1. Li3Ag2Al5S10 in Pna21: r²SCANh calculated band gap 3.9 eV
2. BiRuTaO$_{7}$ in P2$_{1}$/c, no. 14: r²SCAN+rVV10 calculated band gap 0.5 eV
3. GeMoO4 in P-1: HSE06 hybrid DFT calculated band gap 1.4 eV
4. LaRhCuZn in P2/m, no. 10: r²SCAN+rVV10 calculated band gap 0.0 eV
5. Cu$_{4}$In$_{3}$AlSe$_{8}$ in P1, no. 1: HSE06 hybrid DFT calculated band gap 1.1 eV [measured: CuIn0.75Al0.25Se2 (alloy, I-42d): band gap 1.25 eV (film, long-wavelength edge of solar-cell quantum efficiency)]
6. K$_{3}$LiSiO$_{4}$ in P2$_{1}$/c, no. 14: HSE06 hybrid DFT calculated band gap 5.5 eV
7. TaV$_{3}$Ru$_{4}$ in Im$\bar{3}$m, no. 229: r2SCAN meta-GGA calculated band gap 0.0 eV
8. RuReO$_{6}$ in R$\bar{3}$, no. 148: r2SCAN meta-GGA calculated band gap 0.0 eV
9. Li$_{3}$Pt$_{6}$Al in Cmmm, no. 65: r2SCAN meta-GGA calculated band gap 0.0 eV
10. GdHBr in R$\bar{3}$m, no. 166: HSE06 hybrid DFT calculated band gap 0.0 eV
11. Mg$_{3}$TeS$_{2}$ in Cmc2$_{1}$, no. 36: r²SCAN+rVV10 calculated band gap 3.4 eV
12. LiBe2BO4 in I-4: HSE06 hybrid DFT calculated band gap 8.5 eV